Within r²SCAN, InAs3O9 (No. 9) (remark: without LO-TO splitting) is found to have a highest zone-center phonon frequency of 1007 cm-1. Within r²SCAN, AlYS3 (No. 62) (remark: without LO-TO splitting) is found to have a highest zone-center phonon frequency of 377 cm-1. MoCuTeO6 (No. 18) was studied in r2SCAN+rVV10 (remark: without LO-TO splitting), where its highest zone-center phonon frequency equals 977 cm-1. Measurements on ZnCaGe2O6 (C2/c) find a highest zone-centre phonon of 850.6 cm⁻¹ (polycrystal, 298 K, Raman spectroscopy). Within r²SCAN, clinopyroxene ZnCaGe2O6 (No. 15) (remark: without LO-TO splitting) is found to have a highest zone-center phonon frequency of 840 cm-1. Within r2SCAN+U, LaMnSbO6 (P312) (remark: without LO-TO splitting) is found to have a highest zone-center phonon frequency of 691 cm-1. When SnFeCu2S4 (I-42m) is measured, the highest zone-centre phonon is 350 cm⁻¹ (nanostructure, 295 K, far-infrared reflectivity). SnFeCu2S4 (No. 111) was studied in r²SCAN (remark: without LO-TO splitting), where its highest zone-center phonon frequency equals 323 cm-1. Ca4SmO10B3 (No. 8) was studied in r²SCAN (remark: without LO-TO splitting), where its highest zone-center phonon frequency equals 1350 cm-1. Ta2Se (No. 129) was studied in r2SCAN+rVV10 (remark: without LO-TO splitting), where its highest zone-center phonon frequency equals 217 cm-1. delafossite TaCuN2 was studied in r²SCAN (remark: without LO-TO splitting), where its highest zone-center phonon frequency equals 795 cm-1. Within r²SCAN, Ti3Bi4O12 (No. 139) (remark: has imaginary modes; without LO-TO splitting) is found to have a highest zone-center phonon frequency of 833 cm-1. In the lab, GaAgS2 (I-42d) shows a highest zone-centre phonon of 368.3 cm⁻¹ (E(TO) mode). orthorhombic GaAgS2 was studied in r²SCAN (remark: without LO-TO splitting), where its highest zone-center phonon frequency equals 373 cm-1. AlBiF6 (No. 148) was studied in r²SCAN (remark: without LO-TO splitting), where its highest zone-center phonon frequency equals 595 cm-1.